First-principles data

Formula; Space group; System; Method; Remark; Result; measured
Rh2O3(II)-type indium oxide; -; -; vdW-DF-cx; -; computed smallest direct gap 0.788 eV; In2O3 (Ia-3): optical gap = 3.7 eV (roughly, the onset of strong absorption, above a weak onset, at an unstated temperature)
TeS3; #229; (111) surface, 4.8 Å thick film; MACE-MPA-0 (machine-learned potential); -; surface energy 0.04 J/m²; -
double perovskite strontium copper tellurate; -; N incorporated on the O sublattice (5-fold site), 3.33% N doping; PBEsol; -; "lattice constant a 5.433 Å; lattice constant c 8.482 Å; mean distance from the doped site to its nearest neighbour 1.980 Å; change in volume per atom 0.038 %"; -
Mg3MnO4; #12; -; PBEsol; -; largest spin moment on one atom 4.032 μB; -
Nb4C5; #87; -; PET-OMat-S (machine-learned potential); -; "shear modulus (Hill average) 147.4 GPa; Young's modulus (Hill average) 365.6 GPa; elastic constant C11 443.4 GPa; elastic constant C12 101.3 GPa; elastic constant C13 120.4 GPa; elastic constant C33 554.6 GPa"; -
orthorhombic tridymite (silica); #20; (110) surface, 4.4 Å thick film; PBEsol+D3; doubtful: it includes the strain energy of another functional's geometry; surface energy 0.61 J/m²; SiO2 (amorphous): mean surface energy = 0.26 J/m² (296 K, total surface energy (enthalpy), heat of solution)
anti-CdCl2-type cesium oxide; -; -; SevenNet-0+D3(BJ) (machine-learned potential); -; volume 35.0 Å³ per atom; volume = 33.10 Å³/atom (diffraction)
Cs2ScInF6; Fm-3m; (110) surface, 6.7 Å film; PBE; -; electron affinity 1.53 eV; -
simple cubic germanium; -; -; MACE-MPA-0 (machine-learned potential); -; volume 19.9 Å³ per atom; Ge (Fd-3m): volume = 22.63 Å³/atom (diffraction)
Cd2SeTe; #160; (11-20) surface, 9.1 Å thick film; PBE; -; electron affinity 4.19 eV; -
Mg2GeZnO4; #10; -; MACE-MPA-0 (machine-learned potential); doubtful: the cell and its end members may not have kept one structure; energy of mixing from Mg3ZnO4 and Ge3ZnO4 in the Cmmm structure 67.39 meV/atom; -
palladium diselenide; #205; Au incorporated on the Pd sublattice, site fraction 1/8; PBEsol; -; substitution energy 1.07 eV; -
In2GaAlN4; #8; (010) surface, 5.0 Å thick film; BLYP; -; ionization potential 4.94 eV; -
zeta′-Au5Sn; -; neutral Sn vacancy, 24-atom simulation cell, Sn-rich chemical potentials; PET-OMat-S (machine-learned potential); -; formation energy 0.89 eV; -
Sc3Al; #194; -; LDA; doubtful: it includes the strain energy of another functional's geometry; formation energy -0.27 eV per atom; -
VMoS2Se2; P-6m2; neutral Mo-on-V antisite, 24-atom cell, from the pure elements; PBE+D3(BJ); -; formation energy 0.25 eV; -